DFT results

DFT (PBEsol) predicts that ZnHg5S4TeSe (Pm, No. 6) (lattice fixed to that of Cd5ZnS4TeSe) has a calculated band gap of 0.0 eV. AM05 gives MoCuO4-III (P-1, No. 2) a calculated band gap of 0.0 eV. r2SCAN meta-GGA gives ordered Al0.25Ga0.75Sb0.5As0.5 (R3m, No. 160) (remark: doubtful: the gap is so narrow that the bands may be crossed or inverted) a calculated band gap of 0.0 eV. mBJ predicts that zinc-blende GaSb (F-43m) (-0.8% biaxial strain in the (001) plane) has a calculated band gap of 0.8 eV. As measured, unstrained GaSb (zinc blende, F-43m) has a band gap of 0.81 eV (0 K, temperature-dependent photoluminescence). HSE06 hybrid DFT gives SrEu4Ag5 (P4/mmm) a calculated band gap of 0.0 eV. HSE06+D3(BJ) predicts that NbTiTe (P4/nmm, No. 129) has a calculated band gap of 0.0 eV. PBEsol+SOC gives B2 MnNi (Pm-3m, No. 221) ((001) biaxial strain, ε = -0.5%) a calculated band gap of 0.0 eV. Experimentally, unstrained MnNi (L1_0, P4/mmm) has a band gap of 0 eV (a metal, no gap). DD-r²SCANH gives 2H-ScCuO2 (P63/mmc) a calculated band gap of 4.0 eV. Measurements on ScCuO2 (3-layer polytype, R-3m) find an optical gap of 3.88 eV (powder, UV-vis absorption spectra).